Simulation summary

r2SCAN meta-GGA gives a (001) slab of In (about 13 Å thick) a theoretical E_gap of 0.00 eV. HSE06@PBE predicts that Sb2SSeTe (R3m) has a theoretical E_gap of 0.74 eV. DFT (PBE) predicts that the (100) NiBiP surface (Pca2₁, #29) (9.0 Å film) has a theoretical E_gap of 0.00 eV. PBE0@PBE gives the (110) InAlN₂ surface (I4̄2d, #122) (10.1 Å film) a theoretical E_gap of 2.67 eV. When Al0.5In0.5N (alloy, wurtzite, P63mc) is measured, the optical gap is 2.56 eV (film, sputtered on sapphire, degenerate n-type 10^20-10^21 cm-3, Burstein-Moss shifted). HSE06@PBE gives a sheet of γ-InSe (R3m) (2 layers) a theoretical E_gap of 1.61 eV. Measurements on InSe (rhombohedral gamma, R3m) find a band gap of 1.34 eV (few layers, 12 nm, photoluminescence). DFT (PBEsol) predicts that InSb (Imm2) has a theoretical E_gap of 0.00 eV. Measurements on InSb (F-43m) find a band gap of 0.16 eV. revPBE+D3(BJ) predicts that Cs₁₂O₂Br₅Cl₃ (R32, #155) has a theoretical E_gap of 2.41 eV. BLYP gives the (0001) beta-Si₃N₄ surface (4.4 Å film) a theoretical E_gap of 1.21 eV. In the lab, bulk Si3N4 (amorphous) shows a band gap of 5.0 eV (approximate value). HSE06 hybrid DFT predicts that 4H-Ge has a theoretical E_gap of 0.63 eV. DFT-LDA predicts that the (110) RuCo₃Ni₂ surface (Pmmm, #47) (8.1 Å film) has a theoretical E_gap of 0.00 eV. HSEsol gives Al₅P₄As (R3m, #160) a theoretical E_gap of 1.93 eV. HSE06@PBE predicts that the (110) surface of zinc-blende CdSe (F-43m) (6.5 Å film) has a theoretical E_gap of 2.29 eV. Measurements on bulk CdSe (zincblende, F-43m) find a band gap of 1.7 eV (300 K). HSE06@PBE predicts that Ga₃AlN₄ (Pm, #6) has a theoretical E_gap of 3.73 eV. Experiment gives Ga3AlN4 (alloy, P63mc) a band gap of 3.95 eV (film, 106 nm, 300 K, spectroscopic ellipsometry). HSE06 hybrid DFT predicts that the (11-20) surface of wurtzite AlAs (P63mc) (12.0 Å film) has a theoretical E_gap of 2.24 eV. In experiments on bulk AlAs (F-43m), the band gap is 2.16 eV (298 K). optB88-vdW gives Mo2STe3 (Pmc21) a theoretical E_gap of 0.62 eV. PBE0 gives Cd4SSe3 (Pmm2) a theoretical E_gap of 2.43 eV. vdW-DF-cx gives the (010) TiSi surface (Cmmm, #65) (6.3 Å film) a theoretical E_gap of 0.00 eV. When bulk TiSi (Pnma) is measured, the band gap is 0 eV (metallic, no gap). rSCAN predicts that a sheet of In4Br3Cl has a theoretical E_gap of 2.43 eV. r2SCAN meta-GGA gives the (110) surface of SC16 GaAs (Pa-3) (9.7 Å film) a theoretical E_gap of 0.65 eV. In the lab, GaAs (phase not stated) shows a band gap of 1.5 eV (single crystal, (110) face, n-type, tunneling gap at clean surface region, scanning tunneling spectroscopy). rSCAN predicts that a (001) slab of CsCl (about 11 Å thick, with Tl for the outermost Cs) has a theoretical E_gap of 3.76 eV. DFT-LDA gives a nanosheet of AlTaTe₄ (P2/m, #10) (2 layers) a theoretical E_gap of 0.00 eV. PBE+D3(BJ) predicts that PdTaNbSe₆ (Cm, #8) has a theoretical E_gap of 0.00 eV. DFT (PBEsol) predicts that a (101̄0) slab of NiZnSn₂ (about 7 Å thick, with In for the outermost Sn) has a theoretical E_gap of 0.00 eV. HSE06 hybrid DFT predicts that HfTi₃O₈ (C222, #21) has a theoretical E_gap of 3.76 eV. PBE0@PBE predicts that the (110) surface of zinc-blende SiGe (F-43m) (15.7 Å film, hydrogen-capped) has a theoretical E_gap of 2.06 eV. When Si0.5Ge0.5 (alloy, amorphous) is measured, the optical gap is 1.43 eV (film, hydrogenated a-Si,Ge:H, about 50 at.% Ge, magnetron sputtered, Tauc plot). HSE06@PBE predicts that hexagonal GaS has a theoretical E_gap of 2.31 eV. In the lab, it shows a band gap of 2.4 eV (approximate). DFT (PBEsol) gives the (100) surface of NbIrSi (Pnma) (9.6 Å film) a theoretical E_gap of 0.00 eV. HSE06@PBE gives the (101̄0) AlIn₂Ga₃As₆ surface (P31m, #157) (6.1 Å film) a theoretical E_gap of 1.37 eV. rev-vdW-DF2 predicts that FeCl₃ (P312, #149) has a theoretical E_gap of 0.20 eV. DFT-LDA predicts that the (112̄0) HgSnN₂ surface (P3m1, #156) (3.5 Å film) has a theoretical E_gap of 0.00 eV. PBE0@PBE gives the (100) Al₄N₃F₃ surface (C2, #5) (8.1 Å film) a theoretical E_gap of 3.53 eV. PBE0@PBE gives the (110) Na₂BrCl surface (P4/mmm, #123) (8.7 Å film) a theoretical E_gap of 6.62 eV.